Calculated properties

Formula	Space group	System	Method	Remark	Result	expt.
ordered Mg0.25Cd0.25Zn0.5Te	No. 8	(001) in-plane biaxial strain of +2.25%, no out-of-plane cell relaxation	r2SCAN meta-GGA	-	computed smallest direct gap 1.451 eV	-
SnC	No. 186	initial symmetry P63mc, configuration 1	r2SCAN meta-GGA	-	energy relative to the R3m structure -1.40 meV/atom	-
cubic GeTe	No. 225	-	DFT (PBEsol)	-	lattice constant a 5.906 Å; density 6.455 g/cm³; mean distance to the nearest neighbour 2.953 Å; shortest distance from Ge to another atom 2.953 Å	a = 6.01 Å (β, rock-salt, high-temperature phase, stable above 630-700 K), density 6.14 g/cm³ (halite)
PtNi3Ti2Si2	No. 6	+2.4% uniaxial deformation along [001]	rSCAN	-	density of states within about 0.2 eV of the Fermi level 0.433 states/eV per atom	-
HfSi5Ge6	No. 115	-	PET-OMAD-S (machine-learned potential)	-	volume 22.2 Å³ per atom	-
ZnTiPt2	Fm-3m	-	PET-OMAD-S (machine-learned potential)	-	volume 14.7 Å³ per atom	-
Mg2ZnO3	No. 12	(001) in-plane biaxial strain of -3%, no out-of-plane cell relaxation	rigid-ion Morse (force field)	-	energy relative to the unstrained cell 24.56 meV/atom; mean in-plane stress, positive in tension -15.25 GPa	-
Gd6Rh7Ga8Sn8	No. 225	-	PBE+U	-	energy of formation -0.59 eV per atom	-
Zn5S3Te2	R3m	-3% uniaxial strain along [11-20]	DFT (PBEsol)	-	volume 22.2 Å³ per atom	-
NbPI	No. 187	-	optB88-vdW	-	density of states within about 0.4 eV of the Fermi level 0.587 states/eV per atom	-
LuFe2O4	No. 12	(001) plane strained biaxially by -2%	DFT (PBE)	-	computed band gap 0.00 eV	LuFe2O4 (R-3m): optical gap 0.5 eV (roughly, the onset of charge transfer from Fe²⁺ to Fe³⁺, at an unstated temperature, from optical transmittance, on a single crystal)
ordered GaTe0.5Se0.5	No. 187	ordering with P-6m2 symmetry, 5% of pairs unlike	SCAN	doubtful: it includes the strain energy of another functional's geometry	energy relative to the P-6m2 order with 30% unlike pairs 0.332 meV/atom	-